Computed values

compound, symmetry, functional, result, measured
Al₆CoRh₂Ru₃, #71, MACE-MPA-0 (machine-learned potential), G_Hill 132.0 GPa; aggregate Young's modulus Y (VRH) 326.9 GPa; Poisson's ratio (Hill) 0.238; vL (polycrystal) 7.096 km s⁻¹; aggregate shear-wave velocity VS 4.159 km s⁻¹; θD from elastic constants 580.4 K, -
Fe₂Ru₄Si₃Ti₃, #44, vdW-DF2, G_Hill 106.4 GPa; aggregate Young's modulus Y (VRH) 271.3 GPa; frequency of the highest optical mode at Γ in the computed cell 339.6 cm⁻¹; mixing enthalpy with respect to Fm3̄m TiFe₂Si and Fm3̄m TiRu₂Si 29.52 meV per atom; Poisson's ratio (Hill) 0.274; vL (polycrystal) 6.737 km s⁻¹, -
Br₄CuGa, #82, DFT (PBEsol), G_Hill 6.62 GPa; aggregate Young's modulus Y (VRH) 15.77 GPa; elastic tensor component C11 13.57 GPa; elastic tensor component C12 1.47 GPa, -
WMoGeSi3, Cmcm, MACE-MPA-0 (machine-learned potential), G_Hill 171.9 GPa; aggregate Young's modulus Y (VRH) 418.2 GPa; Poisson's ratio (Hill) 0.217; vL (polycrystal) 7.403 km s⁻¹; aggregate shear-wave velocity VS 4.452 km s⁻¹; θD from elastic constants 609.2 K, -
BeI₃Rb, #12, DFT (PBEsol), G_Hill 4.74 GPa; aggregate Young's modulus Y (VRH) 12.14 GPa; Poisson's ratio (Hill) 0.280; vL (polycrystal) 1.926 km s⁻¹; aggregate shear-wave velocity VS 1.064 km s⁻¹, -
FeNi₂, #141, EAM (force field), G_Hill 154.3 GPa; aggregate Young's modulus Y (VRH) 393.2 GPa; elastic tensor component C11 414.2 GPa; elastic tensor component C12 265.5 GPa; elastic tensor component C13 225.8 GPa; elastic tensor component C33 368.3 GPa, -
CsTlSe2, I4/mcm, hybrid DFT (HSE06), G_Hill 9.27 GPa; aggregate Young's modulus Y (VRH) 23.59 GPa; elastic tensor component C11 28.97 GPa; elastic tensor component C12 8.24 GPa; elastic tensor component C13 5.75 GPa; elastic tensor component C33 65.55 GPa, -
CrSi2, Fddd, PET-OMat-S (machine-learned potential), G_Hill 119.5 GPa; aggregate Young's modulus Y (VRH) 297.9 GPa; Poisson's ratio (Hill) 0.246; vL (polycrystal) 8.392 km s⁻¹; aggregate shear-wave velocity VS 4.872 km s⁻¹; θD from elastic constants 705.2 K, "CrSi2 (P6222): shear modulus = 153.3 GPa (single crystal), Young's modulus = 354.6 GPa, Poisson's ratio = 0.16 (single crystal), Debye temperature = 793 K (single crystal, from elastic constants, from the single-crystal elastic constants of Nakamura)"
Co₃Cu₃Ni, #44, EAM (force field), G_Hill 61.63 GPa; aggregate Young's modulus Y (VRH) 161.2 GPa; Poisson's ratio (Hill) 0.308; vL (polycrystal) 5.008 km s⁻¹; aggregate shear-wave velocity VS 2.638 km s⁻¹; θD from elastic constants 390.0 K, -
BiC₂Sc₄Zn, #187, MACE-MPA-0 (machine-learned potential), G_Hill 44.73 GPa; aggregate Young's modulus Y (VRH) 111.7 GPa; elastic tensor component C11 149.1 GPa; elastic tensor component C12 54.32 GPa; elastic tensor component C13 36.01 GPa; elastic tensor component C33 123.0 GPa, -
Au₄Ga₄Ni₃PdPt₄, #107, PET-OMat-S (machine-learned potential), G_Hill 40.17 GPa; aggregate Young's modulus Y (VRH) 111.2 GPa; frequency of the highest optical mode at Γ in the computed cell 251.2 cm⁻¹; mixing enthalpy with respect to P4mm PtPdAuGa and P4mm PtNiAuGa 10.86 meV per atom; Poisson's ratio (Hill) 0.385; vL (polycrystal) 3.802 km s⁻¹, -
Co4Fe4PdPt3Ni4, C2/m, EAM (force field), G_Hill 55.04 GPa; aggregate Young's modulus Y (VRH) 149.9 GPa; frequency of the highest optical mode at Γ in the computed cell 283.5 cm⁻¹; mixing enthalpy with respect to P2/m CoFePdNi and P2/m CoFePtNi 6.853 meV per atom; Poisson's ratio (Hill) 0.362; vL (polycrystal) 4.580 km s⁻¹, -
AgCaF₄, #88, DFT (PBEsol), G_Hill 22.40 GPa; aggregate Young's modulus Y (VRH) 60.42 GPa; elastic tensor component C11 132.9 GPa; elastic tensor component C12 99.92 GPa; elastic tensor component C13 43.87 GPa; elastic tensor component C33 57.42 GPa, -
Ir₂PtTi₃, #123, SevenNet-l3i5 (machine-learned potential), G_Hill 57.08 GPa; aggregate Young's modulus Y (VRH) 157.6 GPa; elastic tensor component C11 271.0 GPa; elastic tensor component C12 202.9 GPa; elastic tensor component C13 185.2 GPa; elastic tensor component C33 290.4 GPa, -
GaAl2B2As5, R3m, PET-OMat-S+D3(BJ) (machine-learned potential), G_Hill 48.30 GPa; aggregate Young's modulus Y (VRH) 122.3 GPa; elastic tensor component C11 149.7 GPa; elastic tensor component C12 49.74 GPa; elastic tensor component C13 48.60 GPa; elastic tensor component C33 197.1 GPa, -
PtV₄, #166, PET-MAD-S 1.6 (machine-learned potential), G_Hill 66.58 GPa; aggregate Young's modulus Y (VRH) 178.9 GPa; elastic tensor component C11 285.6 GPa; elastic tensor component C12 175.2 GPa; elastic tensor component C13 131.4 GPa; elastic tensor component C33 275.7 GPa, -